Simulation summary

[PBEsol] In2GaN3 in Immm: calculated band gap = 0.32 eV
[vdW-DF] 4H-metallic silver: calculated band gap = 0.00 eV; vs measured: Ag (Fm-3m): band gap 0 eV (a metal, no gap)
[PBEsol] rock-salt sodium bromide: calculated band gap = 4.06 eV; vs measured: band gap 7.1 eV
[GW (G0W0@PBEsol)] antifluorite dipotassium monoxide: calculated band gap = 3.35 eV
[SCAN] AlSb in F-43m, -1.5% uniaxial strain along [001]: calculated band gap = 1.23 eV; vs measured: unstrained AlSb (F-43m): band gap 1.6 eV
[LDA] Li2AuSn in F-43m, at 4 GPa: calculated band gap = 0.00 eV
[PBEsol] rock-salt sodium fluoride in Fm-3m, #225, at 3 GPa: calculated band gap = 6.47 eV; vs measured: NaF (Fm-3m) at ambient pressure: band gap 11.5 eV
[vdW-DF-cx] cubic MgO (magnesium monoxide) in Fm-3m, #225: calculated band gap = 4.44 eV; vs measured: band gap 7.8 eV (magnesia)
[PBE] ZrSiC2 in R3m: calculated band gap = 0.00 eV
[r2SCANh] tetragonal MgGeN2 (magnesium germanium nitride) in I-42d, #122: calculated band gap = 3.85 eV; vs measured: MgGeN2 (Pna21): band gap 4.28 eV (film, optical transmittance)
[r2SCAN] 3C-SiC in F-43m, at 10 GPa: calculated band gap = 1.72 eV; vs measured: SiC (β, sphalerite, F-43m) at ambient pressure: band gap 2.3 eV (298 K)
[r2SCAN+rVV10] CaTl3 in Pm-3m: calculated band gap = 0.00 eV; vs measured: band gap 0 eV (a metal, no gap)
[PBE] hexagonal gallium mononitride, -2.25% biaxial strain in the (0001) plane: calculated band gap = 2.02 eV; vs measured: unstrained GaN (wurtzite, P63mc): band gap 3.4 eV (at Γ)
[r2SCAN] cubic CaMgGe in F-43m, #216: calculated band gap = 0.94 eV
[PBE0@PBE] zinc-blende ZnSe in F-43m: calculated band gap = 3.13 eV; vs measured: band gap 2.7 eV (p-type)
[r2SCAN] fcc Ir in Fm-3m, at 5 GPa: calculated band gap = 0.00 eV; vs measured: Ir (fcc, Fm-3m) at ambient pressure: band gap 0 eV (a metal, no gap)
[PBEsol] tetragonal ordered Cd0.5Hg0.5S in P-4m2, #115: calculated band gap = 0.19 eV
[GW (G0W0@PBE)] rhombohedral BaHgO2 in R-3m, #166, -1.5% biaxial strain in the (0001) plane, other dimensions held: calculated band gap = 4.17 eV
[PBEsol] double perovskite barium magnesium tungstate: calculated band gap = 2.89 eV
[GW (G0W0@PBE)] tetragonal ordered Sc0.5Al0.5N in P-4m2, #115, on the lattice of GaAlN2: calculated band gap = 3.06 eV
[HSE06] wurtzite aluminium arsenide in P63mc, #186: calculated band gap = 2.41 eV; vs measured: AlAs (zincblende, F-43m): band gap 2.15 eV (298 K)
[PBE0@PBE] zinc-blende cadmium(II) selenide in F-43m, #216, +2.4% biaxial strain in the (111) plane, other dimensions held: calculated band gap = 1.88 eV; vs measured: unstrained CdSe (zincblende, F-43m): band gap 1.67 eV
[HSE06@PBE] cubic BeWO4 (beryllium tungstate) in F-43m, #216: calculated band gap = 6.47 eV
[LDA] tetragonal TlBiSe2 (thallium bismuth diselenide) in I4/mcm, #140 (remark: doubtful: the gap is so narrow that the bands may be crossed or inverted): calculated band gap = 0.11 eV